{"formula": "Na2CdGe2S6", "sg": "Cc", "case": "on the r2SCAN structure", "xc": "HISS", "calculated Eg [eV]": 3.96}
{"formula": "α′-NaV2O5", "xc": "revPBE+D3", "calculated Eg [eV]": 0.79, "lab value": "optical gap = 0.9 eV (single crystal, 300 K, ellipsometry)"}
{"formula": "Ba5(BO3)3F", "sg": "Pnma", "case": "on the r2SCAN structure", "xc": "hybrid DFT (HSE06)", "calculated Eg [eV]": 5.68, "lab value": "optical gap = 5.42 eV (orthorhombic, Sr5(BO3)3F type, single crystal, 80 K, optical absorption)"}
{"formula": "KBiSe2", "sg": "R-3m", "case": "on the r2SCAN+rVV10 structure", "xc": "PBEsol with ACBN0's U's", "calculated Eg [eV]": 1.92, "lab value": "band gap = 1.09 eV (powder, diffuse reflectance)"}
{"formula": "pyrite-type RuO2", "xc": "optB88-vdW", "calculated Eg [eV]": 0.00, "lab value": "RuO2 (P42/mnm): band gap = 0 eV (a metal, no gap)"}
{"formula": "NaSb", "sg": "P21/c", "case": "on the r2SCAN+rVV10 structure", "xc": "mTASK", "calculated Eg [eV]": 1.43, "lab value": "band gap = 0.82 eV"}
{"formula": "defect chalcopyrite HgIn2Te4", "case": "on the r2SCAN+rVV10 structure", "xc": "PBE0", "calculated Eg [eV]": 1.88, "lab value": "band gap = 0.86 eV"}
{"formula": "rhombohedral Sb2Te3", "sg": "R-3m", "xc": "r²SCAN0", "calculated Eg [eV]": 1.24, "lab value": "band gap = 0.3 eV (tetradymite, 298 K)"}
{"formula": "β-HfB2O5", "xc": "DFT (PBEsol)", "calculated Eg [eV]": 4.43}
{"formula": "thio-LISICON Li4GeS4", "case": "on the r2SCAN structure", "xc": "DD-RSH-CAM with spin-orbit coupling", "calculated Eg [eV]": 4.73, "lab value": "band gap = 4.13 eV (orthorhombic)"}
{"formula": "orthorhombic SmCrO3", "xc": "LAK", "remark": "4f levels left out", "calculated Eg [eV]": 2.88}
{"formula": "Na2SrGeS4", "sg": "R3c", "xc": "r²SCANh", "calculated Eg [eV]": 3.87, "lab value": "band gap = 3.8 eV (powder, optical absorption edge)"}